WC run on NiCuLa4O8 in Cmmm finished: magnetization M = 0.05 μB/atom
DFT-r2SCAN run on cubic Ag2O, neutral vacant silver site, 48-atom cell, Ag-rich growth conditions finished: ΔEf = 1.00 eV
DFT-PBEsol run on TiSi2TaC4 in P3m1, phosphorus substitutional on silicon (site 1 of 2), 25% P-doped finished: density of electronic states g(E) within roughly 0.4 eV on either side of the Fermi level = 0.358 states/eV per atom
DFT-PBE run on AlGaO3 in R32 finished: mean atomic volume = 9.4 Å³ per atom
DFT-PBEsol run on TaS2, P substituting for S in a sheet, 1 in 24 (remark: doubtful) finished: density of electronic states g(E) within roughly 0.4 eV on either side of the Fermi level = 0.599 states/eV per atom
DFT-PBEsol run on (110)-oriented BiLiPd2 surface in P4/mmm, 4.8 Å thick film finished: vacuum work function = 3.92 eV
PBE+D3(BJ) run on tetragonal SnO finished: E_form = -1.37 eV per atom; vs measured: formation enthalpy = -1.4547 eV/atom (tetragonal, 298 K)
DFT-r2SCAN run on (11-20)-oriented ordered Mg0.5Zn0.5Se surface in P3m1, 10.4 Å thick film finished: surface energy = 0.42 J m⁻²
PBE+D3 run on Ga8P6AsSb in Cm (remark: doubtful: it includes the strain energy of another functional's geometry) finished: E_form = -0.36 eV per atom
DFT-PBEsol run on NbTi2ZrB8 in Cmmm finished: mean atomic volume = 9.0 Å³ per atom
DFT-r2SCAN run on (110)-oriented AgBa2Sb surface in Fm-3m, 11.6 Å thick film finished: computed energy gap = 0.31 eV
DFT-PBEsol run on C in R-3m, at a (111) biaxial strain of +0.5% finished: cell parameter a = 2.528 Å, unit cell dimension c = 6.146 Å
PBE+D3(BJ) run on Bi3SbTe6 in Cm, neutral vacant tellurium site (site 2 of 6), simulation box of 30 atoms finished: average outward movement of the atoms coordinating the defect site = -0.159 Å, maximum host-atom displacement = 0.377 Å
DFT-HSE06 run on SnS2, sheet finished: CBM depth below vacuum = 4.80 eV
DFT-PBE run on hexagonal BaI2, tellurium substitutional on iodine (11-fold site), 16.7% Te-doped finished: total magnetic moment per cell = 1 μ_B, largest local spin magnetic moment μ_spin = 0.806 μ_B
DFT-r2SCAN run on chalcopyrite ZnGeP2 in I-42d finished: mean atomic volume = 19.9 Å³ per atom; vs measured: volume = 20.05 Å³/atom (diffraction)